MACE-MPA-0 (machine-learned potential) run on tetragonal Y4AgGa (P4/mmm, #123) finished: mean atomic volume = 27.2 Å3/atom
r2SCAN run on Ga3Al2N3As2 (R3m) finished: mean atomic volume = 15.2 Å3/atom
PBEsol run on Ag2SeI4 (I4/m) finished: mean atomic volume = 33.3 Å3/atom
r2SCAN run on monoclinic Li4Ag4Se3S (Cm, #8) finished: mean atomic volume = 19.5 Å3/atom
SevenNet-l3i5+D3(BJ) (machine-learned potential) run on monoclinic Cd2SnO4 (C2/m, #12) finished: mean atomic volume = 13.6 Å3/atom [expt.: Cd2SnO4 (Pbam): volume 12.51 Å³/atom (diffraction)]
PET-MAD-S 1.6 (machine-learned potential) run on Ga3Al3P2Bi4 (P3m1) finished: mean atomic volume = 28.0 Å3/atom
HISS run on hexagonal WCuSe2 (P6_3mc, #186) finished: mean atomic volume = 18.0 Å3/atom
r2SCAN run on MgSn2WO6 (R3) (remark: doubtful) finished: mean atomic volume = 13.2 Å3/atom
TM run on orthorhombic AlNbO4 (Pnc2, #30), uniaxial strain ∥ [100]: +2.4% finished: mean atomic volume = 10.2 Å3/atom
vdW-DF-cx run on Au2NiAg3In2 (C222) finished: mean atomic volume = 17.1 Å3/atom
r2SCAN run on tetragonal Al2SiS (I-42d, #122), uniaxial strain ∥ [100]: +1% finished: mean atomic volume = 21.6 Å3/atom
HSE03 run on tetragonal LaPdGaN (P4/nmm, #129) finished: mean atomic volume = 17.6 Å3/atom
PBEsol run on SnTaNbO6 (Cm), -0.5% biaxial strain in the (001) plane finished: mean atomic volume = 14.3 Å3/atom
BEEF-vdW run on tetragonal In2AlGaS4 (I-42m, #121) finished: mean atomic volume = 24.6 Å3/atom
r²SCAN+SOC run on Ti4Si2CN (P-3m1) finished: mean atomic volume = 12.6 Å3/atom
HSE06 run on V2AlZn2 (P1) finished: mean atomic volume = 14.2 Å3/atom
PBEsol run on monoclinic Ag2ZnGeS4 (Pc, #7) finished: mean atomic volume = 20.9 Å3/atom
r2SCAN run on Ca2Ag3 (P-3m1) finished: mean atomic volume = 26.2 Å3/atom
PET-MAD-S 1.6 (machine-learned potential) run on WC-type ZrSe finished: mean atomic volume = 20.3 Å3/atom
PBEsol run on NaPtPS4 (I4/mcm) finished: mean atomic volume = 23.1 Å3/atom
PET-OMAD-S (machine-learned potential) run on monoclinic In3GaAsPSb2 (Cm, #8), -1% (001) biaxial strain finished: mean atomic volume = 28.7 Å3/atom
HISS run on Nb2CSb MAX phase (P6_3/mmc, #194) finished: mean atomic volume = 15.5 Å3/atom
PET-MAD-S 1.6 (machine-learned potential) run on trigonal In2Ga2PSb3 (P3m1, #156) finished: mean atomic volume = 29.7 Å3/atom
MACE-MPA-0 (machine-learned potential) run on C54 NbSi2 finished: mean atomic volume = 14.8 Å3/atom [expt.: NbSi2 (P6222): volume 14.60 Å³/atom (diffraction)]
r2SCAN run on monoclinic InGa3Al2P4As2 (Cm, #8) finished: mean atomic volume = 22.0 Å3/atom
PBEsol run on Ag8BC3 (Pm-3m) finished: mean atomic volume = 14.1 Å3/atom
r²SCAN+D3(BJ) run on ZrTe2S6 (C2/m) finished: mean atomic volume = 24.4 Å3/atom
OFR2 run on tetragonal CdPbBi2 (I-42d, #122) finished: mean atomic volume = 38.7 Å3/atom
PBEsol run on monoclinic Cd3HgSSeTe2 (Cm, #8) finished: mean atomic volume = 30.2 Å3/atom
r2SCAN run on orthorhombic Sr2ZnSbBi (Cmc2_1, #36) finished: mean atomic volume = 33.0 Å3/atom
rVV10 run on triclinic ICl3 (P-1, #2), P = 4 GPa finished: mean atomic volume = 25.3 Å3/atom [expt.: ICl3 (P-1) at ambient pressure: volume 30.47 Å³/atom (diffraction)]
r2SCAN run on Y2Mn2CoRuGe4 (C222) finished: mean atomic volume = 17.0 Å3/atom